Computed values

crystal, space group, case, functional, calculated band gap [eV], lab value
hexagonal NaO, P6_3/mmc, -, PBE0, 4.6, -
R-Nb2O5, -, +1.8% shear strain between [010] and [001], B1WC, 3.6, unstrained Nb2O5 (amorphous): band gap = 3.4 eV
trigonal Sn2TiS3Se3, P3m1, at 2 GPa, sX-LDA, 0.6, -
AlBN2, Pmc21, +0.5% biaxial strain in the (001) plane, DFT (r2SCAN), 4.7, -
K2TlInBr4, P2/m, -, mTASK, 5.3, -
rhombohedral CdGaSbSe, R3m, -3% biaxial strain in the (0001) plane, r2SCAN0, 1.6, -
zircon-type BiVO4, -, -, HLE17, 2.7, -
tetragonal Cs2SeI4, I4/mmm, +1.5% biaxial strain in the (001) plane, TM, 1.7, -
tetragonal NbMoVCrC2, P4mm, -, rVV10, 0.0, -
orthorhombic B3As2Sb, Imm2, -, DFT (PBEsol), 0.7, -
monoclinic ordered AlTeBr0.5I0.5, Cm, -, HSE06+D3, 2.7, -
orthorhombic Al3B2As5, Imm2, "+3% biaxial strain in the (100) plane, other dimensions held", DFT (PBEsol), 0.5, -
monoclinic AlPO4, P2_1, -, HISS+SOC, 8.3, AlPO4 (phase not stated): optical gap = 8.1 eV
KBa2BiO5, Immm, -, MN12-SX, 3.0, -
orthorhombic CsAuCaTe2, Cmme, -, sX-LDA, 2.4, -
rhombohedral La6MoO12, R-3, -, hybrid DFT (HSE06), 3.9, -
Cu2Sb-type MnAlGe, -, -, PBEsol+SOC, 0.0, "band gap = 0 eV (metallic, no gap)"
tetragonal SrCdBiF, P4/nmm, +2% uniaxial strain along [110], DFT (r2SCAN), 0.8, -
rhombohedral CaMgTl2Cl6, R-3, -, evGW@r2SCAN, 7.2, -
MgZn8, I4/mmm, -, HSE12s, 0.0, -
monoclinic ordered PbGe0.5Si0.5O4, C2/m, -, hybrid DFT (HSE06), 1.4, -
tetragonal ordered Mg0.5Hg0.5GeP2, I-4, -, hybrid DFT (HSE06), 1.8, -
monoclinic ordered ZnSnSe1.5Te0.5, Cm, -, GW (G0W0 from r2SCAN), 0.6, -
cubic Ca2Si, -, +4.5% uniaxial strain along [001], hybrid DFT (HSE06), 0.9, unstrained Ca2Si (Pnma): band gap = 0.9 eV (298 K)